First-principles data

formula & space group & system & functional & remark & calculated band gap [eV] & measured \\
\hline
Pt$_4$AuCu(1 1 0) surface & P4/mmm, no. 123 & t$_{film}$ = 3.9 Å & AM05 & - & 0.00 & - \\
Cd$_2$ZnSe$_3$ & P31m, no. 157 & - & HSE06 & - & 1.73 & Cd2ZnSe3 (alloy, P63mc): band gap 1.99 eV (295 K, photoluminescence) \\
SrZn$_2$(10-11) surface & P6/mmm, no. 191 & t$_{film}$ = 14.2 Å & r2SCAN & - & 0.00 & - \\
Mg$_2$Cd$_3$SeTe$_4$(11-20) surface & R3m, no. 160 & t$_{film}$ = 9.0 Å & HSE12 & - & 2.73 & - \\
inverse perovskite Ba$_3$GeO(1 0 0) surface & Pnma, no. 62 & t$_{film}$ = 11.3 Å & sX-LDA & doubtful: the gap is so narrow that the bands may be crossed or inverted & 0.06 & Ba3GeO (Pnma): optical gap 0.58 eV (at an unstated temperature, by diffuse reflectance, on a polycrystal) \\
ZnAu$_{2}$GeS$_{4}$ & Pmn2$_{1}$ & - & mBJ & - & 1.68 & - \\
Ba$_2$CdAsBi(1 0 0) surface & Cmc2$_1$, no. 36 & t$_{film}$ = 4.7 Å & HSE06 & - & 1.25 & - \\
beta-W & - & - & revTPSS & - & 0.00 & band gap 0 eV (β, a metal, no gap) \\
V$_4$ZnAlC$_2$ & Amm2, no. 38 & - & HSE06 & - & 0.00 & - \\
GeSbSe & C2/m, no. 12 & free-standing 2D crystal, thickness 1 layer & PBEsol+D3(BJ) & - & 0.22 & - \\
ZrNAt & Pmmn, no. 59 & - & HSE06+D3 & - & 1.59 & - \\
VHf3NbC5 & - & (010) film, about 9 Å thick (on the ordered crystal's own axes), with Ti for the outermost Nb & HISS & - & 0.00 & - \\
W$_5$Ag$_2$(1 1 0) surface & C2/m, no. 12 & t$_{film}$ = 8.7 Å & HSE06 & - & 0.00 & - \\
La$_3$Cu(1 0 0) surface & Pnma, no. 62 & t$_{film}$ = 3.5 Å & HSE06 & - & 0.00 & - \\
NaAlP2Se6 & C2 & sheet, 2 layers & HSE06+D3 & - & 3.06 & - \\
ScPtAgIn(1 1 0) surface & F-43m, no. 216 & t$_{film}$ = 11.6 Å & r2SCAN+SOC & - & 0.00 & - \\
Pb2CdS3 & Immm & - & r2SCAN & - & 0.90 & - \\
KNaCd2Sb2 & P-3m1 & - & PBEsol+D3 & - & 0.00 & - \\
Y3CuGa2Al3 & P-62m & (10-10) surface, 17.9 Å film & r2SCAN & - & 0.00 & - \\
Ni$_3$Si & I4/mmm, no. 139 & - & HSE06 & - & 0.00 & Ni3Si (Pm-3m): band gap 0 eV (metallic, no gap) \\
Mo$_2$RuCu(1 1 0) surface & P4mm, no. 99 & t$_{film}$ = 6.7 Å & optB88-vdW & - & 0.00 & - \\
Zr2SnTiTe8 & C2/m & - & r2SCAN+D3(BJ) & - & 0.00 & - \\
Sr2Mn2SnO8 & C2/m & (110) surface, 15.5 Å film & HSE06 & - & 2.87 & - \\
Rh$_2$Ga$_5$ & C2/c, no. 15 & - & HSE06 & - & 0.00 & - \\
MoCr$_3$Rh$_4$ & I4/mmm, no. 139 & - & LDA & not the ground state & 0.00 & - \\
MnFeAs(10-10) surface & P-62m, no. 189 & t$_{film}$ = 21.4 Å & r2SCAN+rVV10 & - & 0.00 & - \\
Cu$_2$ZnGeSe$_4$ & Fmm2, no. 42 & - & AM05 & - & 0.00 & Cu2ZnGeSe4 (tetragonal): band gap 1.63 eV \\
HfZrSn & P-62m, no. 189 & - & TM & - & 0.00 & - \\
PtGeTe & Pca2$_1$, no. 29 & - & HISS & - & 0.50 & - \\
MgPb2S2Se & P-3m1 & - & HISS & - & 0.95 & - \\
Ni$_2$AgCuIn$_8$(1 1 0) surface & P422, no. 89 & t$_{film}$ = 13.9 Å & HSE06 & - & 0.00 & - \\
Ca$_5$As$_4$P$_4$ & C2/m, no. 12 & - & HSE06 & - & 1.70 & - \\